Calculated properties

zinc-blende indium nitride by r2SCAN+D4 (remark: without LO-TO splitting) → highest zone-center phonon frequency 462 cm⁻¹ [observed: InN (F-43m): highest zone-centre phonon 457 cm⁻¹ (film, Raman scattering)]
C, sheet, +1% uniaxial strain in its plane, at right angles to a shortest lattice vector, other dimensions held by PBE → work function 4.29 eV
ScGe$_{2}$SbTe$_{5}$ (space group P3m1), ε$_{biax}$ = -1.5% in the (0001) plane by PBE → hole mass (harmonic mean over directions) 0.133 m_e
wurtzite indium phosphide (space group P6$_{3}$mc) by r2SCAN+D4 → volume 25.5 Å³ per atom [observed: InP (F-43m): volume 25.27 Å³/atom (diffraction)]
MoSTe, free-standing 2D crystal, uniaxial strain of +2% parallel to the shortest primitive vector, no Poisson relaxation by HSE06@PBE → calculated smallest direct gap 1.743 eV
strontium tin selenide (Sr$_{3}$SnSe) (space group P3m1) by PBEsol → hole mass (harmonic mean over directions) 0.573 m_e
Pb$_{4}$SnSe$_{4}$Te (space group R3m), ε$_{biax}$ = -2.25% in the (0001) plane by rev-vdW-DF2 → energy relative to the unstrained cell 6.771 meV/atom, mean in-plane stress, positive in tension -1.620 GPa
K2ZnO2 (space group Immm) by PBE → formation energy -1.26 eV per atom
CdO (space group P63mc) by PBEsol → formation energy -1.02 eV per atom [observed: CdO (Fm-3m): formation enthalpy -258.4 kJ/mol (298 K, Kubaschewski thermochemical tables)]
InTaO$_{2}$S$_{2}$ (space group Cmmm) by PBE → formation energy -1.37 eV per atom
indium gallium phosphide (InGa$_{2}$P$_{3}$) (space group Cm) by PET-MAD-S 1.6 (machine-learned potential) → volume 22.0 Å³ per atom
HfZrO4 (space group I-4m2) by PBEsol → calculated band gap 4.03 eV
ScGa2AlO6 (space group Cm) by LDA → mean electron effective mass 0.38 electron masses
Ti4AlGeC2 (space group P-6m2), +1.2% biaxial strain in the (0001) plane by PBE → strain normal to the (0001) plane -0.577 %
TcO$_{3}$ (technetium trioxide) (space group Pm-3m) by PET-MAD-S 1.6 (machine-learned potential) (remark: without LO-TO splitting) → highest zone-center phonon frequency 633 cm⁻¹
L12 Pt$_{3}$In by LAK → density of states within about 0.2 eV of the Fermi level 0.748 states/eV per atom, mean Fermi velocity 4.085 10⁵ m/s
intermetallic Pt$_{2}$IrIn (space group P4/mmm) by PBE → formation energy -0.11 eV per atom
ordered MoSe$_{1.5}$Te$_{0.5}$ (space group Pmm2) by PBE+D3(BJ) → longest distance from Se to its first shell of neighbours 2.542 Å
intermetallic TiMo$_{3}$ (space group R-3m) by PBEsol → density of states within about 0.2 eV of the Fermi level 0.789 states/eV per atom, mean Fermi velocity 5.402 10⁵ m/s, shear modulus (Hill average) 83.99 GPa, Young's modulus (Hill average) 225.2 GPa, elastic constant C11 353.8 GPa, elastic constant C12 166.2 GPa
AlB2-type zirconium diboride, ε$_{biax}$ = -2.4% in the (0001) plane by PBEsol → calculated band gap 0.00 eV
cobalt nickel silicide (Co$_{3}$NiSi$_{8}$) (space group Pm-3m) by PBE → density of states within about 0.4 eV of the Fermi level 0.283 states/eV per atom
calcium iron nitride (Ca$_{3}$FeN$_{3}$) (space group P6$_{3}$/m), ε$_{biax}$ = +1% in the (0001) plane by PBEsol → density of states within about 0.4 eV of the Fermi level 0.314 states/eV per atom, largest spin moment on one atom 1.707 μB, energy relative to the unstrained cell 1.470 meV/atom, mean in-plane stress, positive in tension 1.607 GPa
CaZn2O3 (space group P3m1) by HSE06@PBE → calculated band gap 2.75 eV
tantalum cobalt nickel silicide (Ta$_{2}$CoNiSi$_{2}$) (space group R3m), [11-20]–[1-100] shear strain: +1.12% by PBEsol → mean distance to the nearest neighbour 2.405 Å, shortest distance from Ta to its first shell of neighbours 2.394 Å, longest distance from Ta to its first shell of neighbours 2.439 Å
indium aluminum oxide (InAlO$_{3}$) (space group R-3c) by SevenNet-l3i5 (machine-learned potential) → shear modulus (Hill average) 61.56 GPa, Young's modulus (Hill average) 164.9 GPa, elastic constant C11 290.8 GPa, elastic constant C12 223.3 GPa, elastic constant C13 69.59 GPa, elastic constant C33 270.8 GPa
rubidium silver chromium fluoride (Rb$_{2}$AgCrF$_{6}$) (space group Fm-3m) by r2SCAN → largest spin moment on one atom 2.855 μB
BAs (boron arsenide) (space group P-6m2) by rev-vdW-DF2 → mean electron effective mass 0.35 electron masses
B2 CoGa (space group Pm-3m) by r2SCAN → density of states within about 0.2 eV of the Fermi level 0.619 states/eV per atom, mean Fermi velocity 2.512 10⁵ m/s, shear modulus (Hill average) 82.89 GPa, Young's modulus (Hill average) 218.8 GPa, elastic constant C11 262.3 GPa, elastic constant C12 171.9 GPa
Ga3In2P5 (space group R3m) by GFN1-xTB (tight binding) → bulk modulus 71 GPa
ordered Ga$_{1.5}$Al$_{0.5}$O$_{3}$ (space group Cm), ε$_{biax}$ = -0.75% in the (010) plane by PET-OMAD-S (machine-learned potential) → energy relative to the unstrained cell 1.350 meV/atom, mean in-plane stress, positive in tension -2.784 GPa
Y$_{2}$Sc$_{2}$AlInN$_{6}$ (space group P2/m) by B3LYP → calculated band gap 2.30 eV
hafnium iridium silicide (Hf$_{3}$IrSi$_{4}$) (space group Pm) by PBEsol → volume 15.9 Å³ per atom